Simulation summary

HSE06 predicts that Y2SSe2 (Cmcm, orthorhombic) has a calculated width of the largest electronic gap close to E_F of 1.296 eV and a calculated energy gap between occupied and unoccupied states of 1.296 eV. optB86b-vdW predicts that neutral antisite scandium on the lanthanum sublattice (site 2 of 2) in ScLa3O6 (Amm2, orthorhombic) (cell size N_atoms = 30) has a calculated width of the largest electronic gap close to E_F of 3.428 eV and a calculated energy gap between occupied and unoccupied states of 3.428 eV. HSE06 gives AlGaO3 (Cm, monoclinic) a calculated width of the largest electronic gap close to E_F of 4.779 eV and a calculated energy gap between occupied and unoccupied states of 4.779 eV. As measured, AlGaO3 (alloy, R-3c) has a band gap of 6.45 eV (film, XPS energy-loss onset). DD-r²SCANH gives magnesium incorporated on the zinc sublattice in SnZnSc2N4 (Pm, monoclinic) (site fraction 1/4) a calculated width of the largest electronic gap close to E_F of 2.381 eV and a calculated energy gap between occupied and unoccupied states of 2.381 eV. HSE06 gives HfAg2Cs2Se4 (C222, orthorhombic) a calculated width of the largest electronic gap close to E_F of 2.737 eV and a calculated energy gap between occupied and unoccupied states of 2.737 eV. r²SCANh gives phosphorus incorporated on the selenium sublattice in PbB2Se4 (I422, tetragonal) (site fraction 1/16) a calculated width of the largest electronic gap close to E_F of 1.506 eV, a calculated energy gap between occupied and unoccupied states of 0.569 eV, a total magnetic moment per cell of 1 μ_B and a largest on-site spin moment of 0.252 μ_B. WC predicts that Cu2MgSiS4 (Pmn2_1, orthorhombic) has a calculated width of the largest electronic gap close to E_F of 1.519 eV and a calculated energy gap between occupied and unoccupied states of 1.519 eV. Experiment gives Cu2MgSiS4 (Pmn21) a band gap of 3.2 eV (powder, UV/Vis/NIR diffuse reflectance). r²SCAN+D3(BJ) gives gallium incorporated on the mercury sublattice (site 2 of 2) in HgCdMgS3 (P3m1, trigonal) (site fraction 1/6) (remark: doubtful: the moment doesn't fit the electron count, so bands are partly filled on this k-mesh) a calculated width of the largest electronic gap close to E_F of 0.732 eV and a calculated energy gap between occupied and unoccupied states of 0.000 eV. DD-PBE0 predicts that a neutral oxygen-site vacancy (next to 1 H and 1 S) in gunningite (H2ZnSO5) (cell size N_atoms = 36) has a calculated width of the largest electronic gap close to E_F of 7.440 eV and a calculated energy gap between occupied and unoccupied states of 7.440 eV. M11 gives Co substituting for In in chalcopyrite AgInS2 (I-42d) (1 in 8) (remark: doubtful) a calculated width of the largest electronic gap close to E_F of 5.748 eV. Experiment gives undoped AgInS2 (chalcopyrite, I-42d) a band gap of 1.9 eV (direct, at unspecified low temperature, electroreflectance). MS2 predicts that BeO (P6_3/m, hexagonal) has a calculated width of the largest electronic gap close to E_F of 6.897 eV and a calculated energy gap between occupied and unoccupied states of 6.897 eV. Experiment gives BeO (wurtzite, P63mc) a band gap of 10.6 eV. HSE06 predicts that a neutral carbon-site vacancy (3-fold site) in CuK3C4N4 (R3c, rhombohedral) (cell size N_atoms = 48) (remark: doubtful) has a calculated width of the largest electronic gap close to E_F of 3.092 eV. r²SCAN+D4 gives zinc incorporated on the boron sublattice (site 2 of 5) in Al2B5N7 (R3m, rhombohedral) (20% Zn substitution) (remark: doubtful: the moment doesn't fit the electron count, so bands are partly filled on this k-mesh) a calculated width of the largest electronic gap close to E_F of 2.108 eV and a calculated energy gap between occupied and unoccupied states of 0.000 eV. HSE06 predicts that a neutral rubidium-site vacancy in RbCsSb2S4 (C2, monoclinic) (cell size N_atoms = 32) has a calculated width of the largest electronic gap close to E_F of 2.441 eV and a calculated energy gap between occupied and unoccupied states of 0.000 eV. LDA gives MgAl2Se4 (I-42m) a calculated width of the largest electronic gap close to E_F of 1.885 eV and a calculated energy gap between occupied and unoccupied states of 1.885 eV. HSE06 predicts that a neutral O vacancy (6-fold site) in Mg6MnO8 (Fm-3m) (30-atom cell) has a calculated width of the largest electronic gap close to E_F of 2.560 eV, a calculated energy gap between occupied and unoccupied states of 0.714 eV, a total magnetic moment per cell of 6 μ_B and a largest on-site spin moment of 2.750 μ_B.